Simulation summary

Task: estimate the evGW@r2SCAN result for ordered AlSe0.5S0.5 in P2/m, monoclinic.
Answer: theoretical E_g 3.05 eV

Q: What does PET-OMAD-S (machine-learned potential) give for SnSr6O8 in Fm-3m, cubic (remark: without LO-TO splitting)?
A: The highest optical phonon frequency at Γ is 470 cm-1.

Q: What does r²SCAN give for ordered In0.5Ga2.5N2As in P1, triclinic?
A: The a-axis length is 6.030 Å, the b-axis length is 6.067 Å, the c is 6.072 Å, the volumetric mass density is 6.097 g/cm³ and the mean nearest-neighbour (NN) spacing is 2.056 Å.

Q: What does AM05 give for AgLu2P2O in C2/m, monoclinic (remark: doubtful: it includes the strain energy of another functional's geometry)?
A: The heat of formation is -1.64 eV atom⁻¹.

Task: estimate the rVV10 result for ordered W0.5Mo0.5Te2 in R3m, rhombohedral.
Answer: lowest q = 0 optical phonon frequency ν_opt (minus sign if imaginary) 20.31 cm-1

Q: What does HSE give for ordered ZnS0.25Se0.5Te0.25 in P-4m2, tetragonal?
A: The theoretical lowest direct band-gap energy E_dir is 2.072 eV.

Task: estimate the HSE result for ordered NaAuBaTe1.5Se0.5 in P1, triclinic.
Answer: theoretical E_g 2.60 eV

Task: estimate the TM result for MoSbF6 in R-3, rhombohedral.
Answer: volume 14.6 Å3/atom

Q: What does HSE give for Sr2SeH2 in I4/mmm, tetragonal (applied [110]–[001] shear of +2.25%)?
A: The theoretical lowest direct band-gap energy E_dir is 3.269 eV.

Q: What does r²SCAN give for ordered Cu2Al0.5Ga0.5S3 in Cm, monoclinic (+1.2% (001) biaxial strain)?
A: The DOS within ~0.4 eV of E_F is 0.523 states/eV per atom, the strain-induced change in total energy is 2.470 meV atom⁻¹ and the mean in-plane normal stress in the tension-positive convention is 1.844 GPa.

Q: What does GGA-PBEsol give for CoGa2 in P4/mmm?
A: The bulk modulus B is 135 GPa.

Q: What does SOGGA give for In4P2BiSb in P3m1?
A: The lowest q = 0 optical phonon frequency ν_opt (minus sign if imaginary) is 16.05 cm-1.

Task: estimate the OFR2 result for GaAlSSe2 in R3m, rhombohedral.
Answer: theoretical E_g 1.76 eV

Task: estimate the GGA-PBEsol result for ordered Ga2Te1.5Se1.5 in P1, triclinic (under 4 GPa pressure).
Answer: volume 25.0 Å3/atom

Task: estimate the SevenNet-l3i5 (machine-learned potential) result for Mg2NiN2 in C2/m.
Answer: volume 12.3 Å3/atom

Task: estimate the GGA-PBEsol result for Cu5Ru in Cmmm, orthorhombic (remark: without LO-TO splitting).
Answer: highest optical phonon frequency at Γ 259 cm-1

Q: What does r2SCAN+SOC give for MgCd2Ge3As6 in C2?
A: The volume is 25.1 Å3/atom.

Q: What does PET-OMAD-S (machine-learned potential) give for MgGe2 in R-3m?
A: The bulk modulus B is 55 GPa.

Q: What does r2SCAN+rVV10 give for GeSe in Pmn21, orthorhombic (remark: without LO-TO splitting)?
A: The highest optical phonon frequency at Γ is 165 cm-1.
Measurements on GeSe (gamma, hexagonal layered, P63mc) find a highest zone-centre phonon of 269 cm⁻¹ (Raman spectroscopy).

Task: estimate the GGA-PBEsol result for Al6PAs2Sb3 in P3m1, trigonal.
Answer: v_t (polycrystal) 2.958 km s⁻¹ and θ_D from elastic constants 333.2 K

Q: What does GGA-PBEsol give for ordered TaMo0.5W0.5C in P3m1, trigonal?
A: The theoretical E_g is 0.00 eV.

Task: estimate the HSE result for GaAlN2 in P4/nmm (at 8 GPa).
Answer: theoretical lowest direct band-gap energy E_dir 3.939 eV

Task: estimate the HSE result for ZrBaS3 in Cmmm, orthorhombic.
Answer: volumetric mass density 4.250 g/cm³, mean nearest-neighbour (NN) spacing 2.650 Å, a-axis length 6.920 Å, b-axis length 14.70 Å, c 4.988 Å and average Zr-site bond length (6 nearest neighbors) 2.533 Å

Q: What does GGA-PBEsol give for ZrPt2Se4Te2 in P-3m1?
A: The theoretical E_g is 0.00 eV.

Q: What does GGA-PBEsol give for RuLaSr in Cmcm, orthorhombic?
A: The DOS within ~0.2 eV of E_F is 1.209 states/eV per atom, the isotropic shear modulus μ (Hill approximation) is 12.46 GPa, the E_VRH is 33.15 GPa, the isotropic Poisson ratio (VRH) is 0.330, the longitudinal wave velocity of the polycrystalline aggregate is 2.876 km s⁻¹ and the v_t (polycrystal) is 1.448 km s⁻¹.

Q: What does HSE give for ZnPtHfSc in P4mm, tetragonal (remark: doubtful: it includes the strain energy of another functional's geometry)?
A: The heat of formation is -0.79 eV atom⁻¹.

Task: estimate the PET-MAD-S 1.6 (machine-learned potential) result for Zn3BeSSe3 in P3m1, trigonal.
Answer: volume 20.6 Å3/atom

Q: What does GGA-PBEsol give for Mo4Pt in R-3m?
A: The intrinsic resistivity at 300 K is 29.8 micro-ohm cm.

Task: estimate the r²SCAN result for In4NP2As in P-4m2, tetragonal.
Answer: volume 23.4 Å3/atom

Task: estimate the DFT-LDA result for chalcopyrite InCuS2 in I-42d, tetragonal.
Answer: heat of formation -0.59 eV atom⁻¹
Measurements on it find a formation enthalpy of -222 kJ/mol (give or take 0.034, from 902 to 1,110 K, by Knudsen-cell mass spectrometry).

Task: estimate the PET-OMat-S (machine-learned potential) result for Y2Hf2GeSi in P4mm (remark: without LO-TO splitting).
Answer: highest optical phonon frequency at Γ 255 cm-1

Task: estimate the HSE result for Y3As2 in R-3m, rhombohedral.
Answer: volume 27.9 Å3/atom